Within PBE, SrMgF₄ (No. 123) is found to have a formation energy per atom of -3.6 eV per atom.

Within LDA, LaAsO₄ (No. 141) (remark: doubtful) is found to have a shortest As–neighbor distance in the first coordination shell of 1.703 Å and a maximum distance from As to its first-shell neighbors of 1.703 Å.

Within PBEsol, Li₂TaNbO₆ (No. 38) (ε_biax = -0.75% in the (100) plane) is found to have a unit-cell parameter a of 5.650 Å, a lattice constant b of 6.513 Å, a cell parameter along the c axis of 7.482 Å, a crystallographic density Dx of 4.628 g cm⁻³, an average nearest-neighbor distance of 1.895 Å and a shortest Nb–neighbor distance in the first coordination shell of 1.773 Å.

Within LDA, α-PbO2-type SnO₂ (No. 60) is found to have a computed smallest direct gap of 1.017 eV. When SnO2 (Pbcn) is measured, the band gap is 3.74 eV (film, optical transmission).

Within SevenNet-0 (machine-learned potential), L12 Mg₃In is found to have an isotropic aggregate VP of 3.727 km s⁻¹, a speed of sound (shear waves, polycrystal) of 1.434 km s⁻¹ and a Debye temperature from elastic constants of 170.6 K.

Within SevenNet-0 (machine-learned potential), HfZr2GeO8 (Cm) is found to have an average volume per atom of 14 Å³/atom.

CsTlF₃ (No. 225) (+1.6% biaxial strain parallel to (110), zero out-of-plane strain) was studied in HSE06@PBE, where its computed energy band gap equals 3.5 eV.

LaBiGa₂O₆ (No. 121) was studied in r2SCAN, where its average volume per atom equals 12 Å³/atom.

Within PBE, SrCo₂As₂ (No. 139) (+4.5% shear, axes [001] and [110]) is found to have a DOS within ~0.2 eV of EF of 0.684 states/eV per atom, a spin polarization near the Fermi level of 28.52 % and a largest single-site spin moment (m_max) of 0.446 μB.

Within PET-MAD-S 1.6+D3(BJ) (machine-learned potential), In4TeSeS2 (P3m1) (remark: without LO-TO splitting) is found to have an ω_max(Γ) of 270 1/cm.

MgPbCSe (No. 160) was studied in MACE-MPA-0 (machine-learned potential), where its minimum optical phonon frequency ω_min at the Γ point (imaginary modes negative) equals 91.26 1/cm.

Janus SnSSe (No. 156) was studied in PBE+D3(BJ), where its computed energy band gap equals 0.7 eV. In the lab, SnSSe (alloy, P-3m1) shows a band gap of 1.59 eV (nanostructure, diffuse reflectance).

Within PBE+D3(BJ), Zn₃S₂Se (No. 44) is found to have a computed energy band gap of 1.8 eV.

MnFe₂Ni₃ (No. 10) (ε_biax = -2.25% in the (001) plane) was studied in LDA, where its magnetic moment equals 1.2 μB per atom.

Within PET-OMat-S (machine-learned potential), LiLu4ScS8 (F-43m) is found to have an average volume per atom of 24 Å³/atom.

CeNi₄Pb (No. 65) was studied in MACE-MPA-0 (machine-learned potential), where its Hill shear modulus equals 39.60 GPa, its Hill-averaged Young's modulus equals 105.7 GPa, its ν (Hill average) equals 0.334, its isotropic aggregate VP equals 4.001 km s⁻¹, its speed of sound (shear waves, polycrystal) equals 1.998 km s⁻¹ and its Debye temperature from elastic constants equals 263.5 K.

GaAl₂N₃ (No. 156) was studied in PBE (remark: doubtful), where its orientationally averaged effective hole mass (harmonic average) equals 0.562 m_e.

Within r²SCAN+rVV10, rock-salt TaC (Fm-3m) is found to have a formation energy per atom of -0.8 eV per atom. When TaC (Fm-3m) is measured, the formation enthalpy is -35 kcal/mol (298 K).

Within PBE, Sm₃CoGaS₇ (No. 173) is found to have a unit-cell parameter a of 9.702 Å and a cell parameter along the c axis of 6.223 Å. As measured, it has a = 9.728 Å (powder XRD).

BaSrZr₂S₆ (No. 187) was studied in PBEsol, where its average volume per atom equals 24 Å³/atom.

Within PBEsol+D3(BJ), PbGeCS (No. 156) (remark: doubtful) is found to have a DOS within ~0.2 eV of EF of 0.095 states/eV per atom.

Within MACE-MPA-0 (machine-learned potential), CaSrRu₂O₆ (No. 38) (remark: without LO-TO splitting) is found to have an ω_max(Γ) of 552 1/cm.

InGaPAs (No. 6) (ε_biax = -3% in the (100) plane) was studied in HSE06@PBE, where its computed energy band gap equals 1.1 eV.

Within PBEsol, magnetite (Fe₃O₄) (No. 227) (+1% uniaxial strain parallel to [001]) is found to have a DOS within ~0.4 eV of EF of 0.497 states/eV per atom, a spin polarization near the Fermi level of -65.49 %, a largest single-site spin moment (m_max) of 3.483 μB, an energy difference ΔE with respect to the unstrained lattice of 0.391 meV atom⁻¹ and a longitudinal stress in uniaxial tension (+) or compression (−) of 1.409 GPa. Measurements on unstrained Fe3O4 (Fd-3m) find an ordered moment of 3.7 μB (powder, for Fe, 298 K, B (octahedral) site, room temperature uncertain).